First-principles data

| compound | space group | case | functional | theoretical band gap [eV] | experiment |
|---|---|---|---|---|---|
| SrHfO3 | Cmcm | - | DFT (PBE) | 4.0 | SrHfO3 (cubic perovskite, Pm-3m): band gap 6.1 eV |
| NiCo$_2$Ag | Pmm2, no. 25 | - | DFT (r2SCAN) | 0.0 | - |
| 2H-tin disulfide | P-3m1, no. 164 | -1.2% biaxial strain in the (0001) plane | r²SCAN+D3(BJ) | 1.9 | unstrained SnS2 (2H, P-3m1): band gap 2.2 eV (indirect) |
| HfAl$_2$BaO$_6$ | R32, no. 155 | on the lattice of BaAl2TiO6 | RPBE | 3.3 | - |
| α-beryllium sulfate | - | - | HSE06@PBE | 9.1 | - |
| lanthanum yttrium oxide | P-3m1, no. 164 | - | mBJ | 5.0 | - |
| Sn2GeSiO8 | Cmmm | - | DFT-LDA | 1.0 | - |
| beta-MnO2 | P42/mnm | -1.5% biaxial strain in the (001) plane | DFT-LDA | 0.0 | unstrained MnO2 (P42/mnm): band gap 0.26 eV (powder) |
| MoWSe$_3$S | - | two-dimensional structure | DFT (PBEsol) | 1.6 | - |
| aluminum chloride | C2/m, no. 12 | -1.2% biaxial strain in the (001) plane | HSE06@PBE | 6.6 | - |
| CdPb$_3$Te$_4$ | Imma, no. 74 | - | DFT (PBEsol) | 0.0 | - |
| SiGe2N4 | P21/m | +6.75% shear strain between [001] and [010] | HSE06@PBE | 4.2 | - |